Computed values

PBEsol+DMFT gives AlRuCrHf (space group F-43m, #216) (+2.4% (111) biaxial strain, out-of-plane dimension fixed) a largest screened d-shell local moment in the paramagnetic phase of 3.196 Bohr magnetons and a maximum equal-time d-shell moment of 3.474 Bohr magnetons.

r2SCAN meta-GGA predicts that CuBa2P2 (space group Cmc2_1, #36) has a cell volume per atom of 29.5 Å3/atom.

N12 gives Sn4Fe (space group P4/mcc, #124) (remark: doubtful) a DOS within ~0.2 eV of EF of 0.464 states/eV per atom.

rVV10 predicts that C5H10N2NiO8 (space group P-1) (at 4 GPa) (remark: doubtful: the cell isn't fully relaxed) has a cell volume per atom of 8.2 Å3/atom. Experiment gives C5H10N2NiO8 (P-1) at ambient pressure a volume of 9.37 Å³/atom (200 K, diffraction).

DFT (PBEsol) gives InPd2Zr (space group Fm-3m, #225) an elastic modulus C44 of 67.05 GPa, a ν (Hill average) of 0.388, a speed of sound (longitudinal, polycrystalline) of 4.572 km/s, an aggregate shear-wave velocity VS of 1.954 km/s and a Debye temperature ΘD from the average sound velocity of 253.7 K. In the lab, it shows a Debye temperature of 236 K (Heusler, ceramic, calorimetric, specific heat).

rev-vdW-DF2 predicts that AgGaCl4 (space group P-1) has a theoretical smallest direct gap of 2.936 eV.

MACE-MPA-0 (machine-learned potential) predicts that Mg2Ta3O8 (space group C2/m) has a cell volume per atom of 11.8 Å3/atom.

r²SCAN+rVV10 predicts that spinel Ni2MgO4 has a DOS within ~0.4 eV of EF of 0.454 states/eV per atom, an electron spin polarization in an energy window around EF of 99.95 % and a maximum site-projected spin moment of 0.957 Bohr magnetons.

r²SCAN+SOC gives hexagonal close-packed wolfram a DOS within ~0.2 eV of EF of 0.817 states/eV per atom, a mean Fermi velocity ⟨vF⟩ of 4.913 10⁵ m/s and a relative total energy (Pm-3n phase taken as zero) of 445.6 meV per atom.

r2SCAN meta-GGA predicts that Al8As3Sb5 (space group R3m) (at 4 GPa) has a hole effective mass mh* harmonically averaged over directions of 0.304 m_e.

mBJ gives zinc blende beryllium monosulfide (biaxially strained by -1.5% in the (111) plane) a theoretical smallest direct gap of 6.538 eV.

DFT (PBEsol) gives UPt4Sn (space group F-43m) a theoretical band gap of 0.00 eV.